{"compound": "AlFeLa2O6", "space_group": "No. 148", "system": "neutral antisite aluminum on the iron sublattice (AlFe), 40-atom supercell", "method": "DD-RSH-CAM", "remark": "not the ground state", "calculated largest eigenvalue gap in the neighborhood of the Fermi level [eV]": 5.853, "calculated highest occupied to lowest unoccupied eigenvalue gap [eV]": 5.853, "total spin magnetic moment of the cell [μB]": 15, "maximum local spin moment [μB]": 4.371}
{"compound": "fergusonite YNbO4", "space_group": "C2/c", "system": "Bi substituting for Nb, 1 in 4", "method": "r2SCAN", "calculated largest eigenvalue gap in the neighborhood of the Fermi level [eV]": 2.467, "calculated highest occupied to lowest unoccupied eigenvalue gap [eV]": 2.467, "measured": "undoped YNbO4 (monoclinic fergusonite, C2/c): band gap = 4.56 eV (powder, 300 K, diffuse reflectance)"}
{"compound": "anhydrous phase B-type Ge5Mg14O24", "method": "HSE06", "calculated largest eigenvalue gap in the neighborhood of the Fermi level [eV]": 5.534, "calculated highest occupied to lowest unoccupied eigenvalue gap [eV]": 5.534}
{"compound": "Al3InN6Sc2", "space_group": "No. 25", "system": "phosphorus on the nitrogen site (PN) (next to 4 Al and 2 In), 1-in-24 replacement", "method": "HSE06", "calculated largest eigenvalue gap in the neighborhood of the Fermi level [eV]": 2.078, "calculated highest occupied to lowest unoccupied eigenvalue gap [eV]": 2.078}
{"compound": "Hg3S2Se2Zn", "space_group": "No. 25", "method": "HSE06", "calculated largest eigenvalue gap in the neighborhood of the Fermi level [eV]": 0.538, "calculated highest occupied to lowest unoccupied eigenvalue gap [eV]": 0.538}
{"compound": "SSeZn2", "space_group": "No. 26", "system": "neutral vacant selenium site (VSe) (site 1 of 2), 32-atom supercell", "method": "r2SCAN", "calculated largest eigenvalue gap in the neighborhood of the Fermi level [eV]": 1.959, "calculated highest occupied to lowest unoccupied eigenvalue gap [eV]": 1.959}
{"compound": "S3Sn2Te", "system": "phosphorus on the sulfur site (PS) (site 2 of 3) in a sheet, 1-in-18 replacement", "method": "HSE06", "calculated largest eigenvalue gap in the neighborhood of the Fermi level [eV]": 0.733, "calculated highest occupied to lowest unoccupied eigenvalue gap [eV]": 0.000}
{"compound": "M'-type GdO4Ta", "system": "bismuth on the tantalum site (BiTa), 1-in-4 replacement", "method": "r2SCAN", "calculated largest eigenvalue gap in the neighborhood of the Fermi level [eV]": 2.513, "calculated highest occupied to lowest unoccupied eigenvalue gap [eV]": 2.513}